Task: estimate the rVV10 result for C15 ScAl2.
Answer: a-axis length 7.563 Å
In experiments on it, a = 7.58 Å (Cu2Mg type).

Q: What does RPBE give for Yb2Ni12P7 (space group P-6)?
A: The a-axis length is 9.137 Å and the c lattice constant is 3.694 Å.
Experimentally, Yb2Ni12P7 (P-6) has a = 9.051, c = 3.658 Å (diffraction).

Task: estimate the HSE06+D3 result for alpha-CaB4O7.
Answer: a-axis length 7.750 Å, cell length b 9.846 Å, c lattice constant 14.329 Å and lattice parameter β 121.51 deg

Task: estimate the BLYP result for orthorhombic Ba2SiO4 (space group Pnma).
Answer: a-axis length 7.634 Å, cell length b 5.968 Å and c lattice constant 10.528 Å
Experiment gives it a = 7.507, b = 5.811, c = 10.22 Å (powder XRD, on the paper's own axes).

Q: What does optB88-vdW give for α-GeTe?
A: The a-axis length is 4.235 Å and the c lattice constant is 10.986 Å.
As measured, GeTe (R3m) has a = 4.156, c = 10.663 Å (rhombohedral, hexagonal axes).

Task: estimate the rev-vdW-DF2 result for Sc5Si3 (space group P6_3/mcm).
Answer: a-axis length 7.857 Å and c lattice constant 5.787 Å
Measurements on it find a = 7.861, c = 5.812 Å (cell quoted from ICSD entry 23932).

Task: estimate the HSE06+D3 result for SrMgF4 (space group P2_1).
Answer: a-axis length 7.438 Å, cell length b 16.813 Å, c lattice constant 7.750 Å and lattice parameter β 104.98 deg

Task: estimate the optB86b-vdW result for Ag3VO4 (space group C2/c).
Answer: a-axis length 9.953 Å, cell length b 5.046 Å, c lattice constant 10.129 Å and lattice parameter β 115.19 deg
As measured, it has a = 10.188, b = 4.975, c = 10.201 Å (single crystal, 153 K, single-crystal X-ray diffraction, on the paper's own axes).

Q: What does DFT-PBE give for SmBiW2O9 (space group Pnma)?
A: The a-axis length is 32.918 Å, the cell length b is 5.738 Å and the c lattice constant is 4.026 Å.
Experiment gives SmBiW2O9 (Pnma) a = 32.38, b = 5.664, c = 3.996 Å (293 K, diffraction, on the paper's own axes).

Task: estimate the HSE06+D3 result for orthorhombic PbCl2.
Answer: a-axis length 7.538 Å, cell length b 4.497 Å and c lattice constant 9.012 Å
In experiments on PbCl2 (Pnma), a = 7.605 Å (compiled crystal data, on the paper's own axes).

Task: estimate the MS2 result for Heusler Co2FeGa.
Answer: a-axis length 5.657 Å
In the lab, Co2FeGa (Fm-3m) shows a = 5.737 Å (L2_1).

Q: What does DFT-r2SCAN give for Cu4O3 (space group I41/amd)?
A: The a-axis length is 5.797 Å and the c lattice constant is 9.851 Å.
In the lab, Cu4O3 (I41/amd) shows a = 5.837, c = 9.932 Å (paramelaconite).

Task: estimate the r2SCANh result for orthorhombic I.
Answer: a-axis length 7.711 Å, cell length b 4.664 Å and c lattice constant 9.905 Å
In the lab, it shows a = 7.159, b = 4.691, c = 9.801 Å (100 K, diffraction, on the paper's own axes).

Q: What does HSE06+D3 give for Fe3C-type Pd3Si?
A: The a-axis length is 5.703 Å, the cell length b is 7.467 Å and the c lattice constant is 5.170 Å.
Experiment gives it a = 5.735, b = 7.555, c = 5.26 Å (diffraction, on the paper's own axes).

Q: What does revPBE give for alpha-GeSe (space group Pnma) (remark: it relaxed far from the starting structure)?
A: The a-axis length is 16.918 Å, the cell length b is 3.909 Å and the c lattice constant is 4.646 Å.
In experiments on it, a = 10.833, b = 3.836, c = 4.395 Å (orthorhombic alpha-GeSe, single crystal, 250.7 K, Pnma setting, single-crystal XRD, on the paper's own axes).

Task: estimate the revTPSS result for C15 HfZn2 (space group Fd-3m).
Answer: a-axis length 7.224 Å
In experiments on it, a = 7.32 Å (experimental value quoted from Drašner and Blažina).